DFT results

Calculations on HfV3N2 in Amm2 (on the lattice of HfZr3N2) with PBEsol+DMFT yield a calculated band-gap energy of 0.00 eV.
With DFT (PBEsol), we obtain for Be2Hg4TeSe5 in Cm (-1.5% biaxial strain in the (001) plane) a calculated band-gap energy of 0.18 eV.
With rVV10, we obtain for the chromium palladium nickel phosphide CrPd2Ni3P3 in Amm2, orthorhombic a calculated band-gap energy of 0.00 eV.
With HISS, we obtain for the Mg-Sc-Pt-Cu compound MgScPtCu in F-43m, cubic a calculated band-gap energy of 0.00 eV.
Calculations on the Zr-Co-Ag compound Zr2Co2Ag in Immm, orthorhombic ((001) biaxial strain, ε = -0.75%) with r2SCAN meta-GGA yield a calculated band-gap energy of 0.00 eV.
With HISS, we obtain for La4Ti3O12 in R-3 (+2.4% biaxial strain in the (11-20) plane) a calculated band-gap energy of 5.24 eV. In the lab, unstrained La4Ti3O12 (R-3) shows a band gap of 3.9 eV (powder, diffuse reflectance).
Calculations on Al4CdP4Te in R3m, rhombohedral (at the lattice parameters of CdAl4P4Se) with HSE12 yield a calculated band-gap energy of 0.98 eV.
Calculations on the tungsten niobium carbide WNb3C4 in P-6m2, hexagonal with AM05 yield a calculated band-gap energy of 0.00 eV.
With DFT (PBEsol), we obtain for LaSrSbS in R3m, rhombohedral a calculated band-gap energy of 0.00 eV.
With r2SCAN meta-GGA, we obtain for ilmenite-type ZnSiO3 in R-3 (at 5 GPa) a calculated band-gap energy of 4.97 eV.
Calculations on BaSbO3 in R-3, rhombohedral with HSE06 hybrid DFT yield a calculated band-gap energy of 1.65 eV. As measured, BaSbO3 (breathing-distorted cubic perovskite, Fm-3m) has a smallest direct gap of 2.54 eV (powder, 300 K, diffuse reflectance spectroscopy).
With WC, we obtain for the indium scandium oxide InScO3 in P6_3/mmc, hexagonal a calculated band-gap energy of 2.17 eV.
Calculations on the W-Co-Al-Cu compound WCo3AlCu in I4/mmm, tetragonal with DFT-LDA yield a calculated band-gap energy of 0.00 eV.
Calculations on Fr2NbSeICl4 in I4mm with HSE06 hybrid DFT yield a calculated band-gap energy of 2.12 eV.
With HISS, we obtain for the Ti-Ni compound TiNi in Pmma, orthorhombic (at the lattice parameters of TiPd) a calculated band-gap energy of 0.00 eV. When unstrained TiNi (phase not stated) is measured, the band gap is 0 eV (metallic, no gap).
Calculations on Zn4PbSe3Te2 in R3m, rhombohedral (at the lattice parameters of CdZn4Se3Te2) with PBEsol+D3 yield a calculated band-gap energy of 0.72 eV.